Calculated properties

RbLaTiO$_4$ (P4/nmm); a learned potential, harmonic, on a structure that the potential relaxed and DFT didn't; lowest optical phonon at Γ (negative if imaginary) by a learned potential 58 cm⁻¹; highest phonon at Γ without the LO shift by a learned potential 880 cm⁻¹; lowest phonon among the waves that double the cell (negative if imaginary) by a learned potential -15 cm⁻¹; most imaginary phonon (negative, or 0 if there is none) by a learned potential -15 cm⁻¹; top of the phonon spectrum by a learned potential 885 cm⁻¹
orthorhombic BaI$_2$; r²SCAN; electronic permittivity 4.09
TaS$_2$ (P6$_3$/mmc); a sum over the Fermi surface (r²SCAN on LDA's structure, without spin-orbit coupling); mean plasma frequency 3.32 eV; lowest plasma frequency of any direction 1.72 eV; highest plasma frequency of any direction 3.88 eV; root-mean-square Fermi velocity 3.27 10⁵ m/s; resistivity times mean free path 15.0 10⁻¹⁶ Ω m²; resistivity times mean free path, along the best axis 10.9 10⁻¹⁶ Ω m²; vs experiment: plasma energy = 2.98 eV (single crystal, in the basal plane, in-plane reflectivity)
MoSBr (F$\bar{4}$3m); r²SCAN; energy above competing phases -24 meV/atom
BaCuH (R-3m); r²SCAN+rVV10; net magnetic moment 0.00 μB/atom
YPaPt$_4$ (I4mm); r²SCAN; density 15.63 g/cm³; energy above competing phases -15 meV/atom; cohesive energy 6.74 eV/atom; states at Fermi level 0.40 per eV per atom
MoNiB$_2$ (Amm2); phonons alone in r²SCAN, at 300 K; mean free path of electrons at 300 K in r2SCAN 5.5 nm
KCuAu2S2 (P21/m); GGA-PBEsol; formation energy -0.42 eV/atom
SrRh2Ga2 (I4/mmm); r²SCAN; resistivity at 300 K of a square wire 8 nm wide in r2SCAN 47.3 μΩ cm
BaBiPo$_2$Te (P4/nmm); r²SCAN; width of the hyperbolic range of photon energy 2.15 eV; chroma C* 10; lightness L* 85; redness a* -4; yellowness b* 9; least plasma energy over polarisations 0.11 eV
Ba$_2$LaInO$_5$ (Pna2$_1$); r²SCAN; formation energy -2.77 eV/atom
RbBrF$_6$ (R$\bar{3}$m); r²SCAN (remark: without LO-TO splitting); highest zone-center phonon frequency 553 cm-1; vs experiment: RbBrF6 (R-3): highest zone-centre phonon = 564 cm⁻¹ (powder, Raman spectroscopy at room temperature)
PbI$_4$ (I4/mmm); rev-vdW-DF2; net magnetic moment 0.00 μB/atom
SrAl$_4$S$_7$ (P6$_3$); r²SCAN; density 2.56 g/cm³; energy above competing phases 78 meV/atom; cohesive energy 4.50 eV/atom
LaPt$_2$B (P6$_2$22), spin-unpolarized; r²SCAN; formation energy -1.01 eV/atom
Ba$_2$CdPtO$_4$ (P4/mmm); r²SCAN; net magnetic moment 0.00 μB/atom
LiRhPdGe (Pnma); r²SCAN; formation energy -0.62 eV/atom
Cs$_2$SeCl$_6$ (Fm$\bar{3}$m); r²SCAN+rVV10; calculated Kane energy of the transition across the least direct gap 1.60 eV
Pa$_{14}$Ni$_8$Cu$_{42}$Al (P$\bar{6}$); r²SCAN; volume 14.9 Å³/atom
elpasolite-type K$_2$NaGaF$_6$ (Fm$\bar{3}$m); r²SCAN; net magnetic moment 0.00 μB/atom
LiGaCl$_4$ (I$\bar{4}$); time-dependent LDA; main peak of electron energy loss by TDDFT 19.9 eV
CaMgTi$_2$O$_6$ (P2$_1$/m); r²SCAN; density 4.03 g/cm³; energy above competing phases 59 meV/atom; cohesive energy 6.31 eV/atom
NbSeBr (C2/m); r²SCAN+D4; mean electron effective mass 1.24 m_e
Hf2Ru3Sb2 (R3m); GGA-PBE; density 11.62 g/cm³; energy above competing phases -29 meV/atom; cohesive energy 6.06 eV/atom
NaBaRh4As4 (Cmmm); r²SCAN+rVV10; formation energy -0.77 eV/atom
PbSbO2Cl (Cmcm); r²SCAN; formation energy -1.45 eV/atom
K$_4$H$_3$(OH) (Cm); the Bethe-Salpeter equation (on r²SCAN's bands); binding energy of the lowest singlet exciton by the Bethe-Salpeter equation 1.326 eV; height of the first bright exciton above the lowest singlet 0.000 meV; total oscillator strength of the first bright exciton 3.22 per nm³; best-polarised oscillator strength of the first bright exciton 9.7 per nm³; height of the lowest singlet exciton above the lowest triplet 469.3 meV
Cd4Al6O12Te (I-43m), temperature: 300; r²SCAN; share of the heat-carrying phonons' scattering that is by four-phonon collisions at 300 K by the Boltzmann equation in r2SCAN 7 %
wurtzite MgSe (P63mc); r²SCAN+rVV10; volume 26.0 Å³/atom
Pb$_2$FeVO$_6$ (Amm2); r²SCAN+U; volume 12.7 Å³/atom
Li2HPO4 (Pnma); a symmetry test for piezoelectricity; size of the longitudinal piezoelectric coefficient d along c 0.0 pC/N; largest coupling of a longitudinal thickness vibration 0.0 %; largest longitudinal piezoelectric strain coefficient 0.0 pC/N; largest longitudinal piezoelectric stress coefficient 0.00 C/m²; largest transverse coefficient e31,f of a clamped film 0.00 C/m²; largest longitudinal piezoelectric voltage coefficient 0 mV m/N
YRhGa$_2$ (Cmcm); r²SCAN+rVV10; highest plasma frequency of any direction 5.22 eV; difference between the highest and the lowest plasma frequency 0.82 eV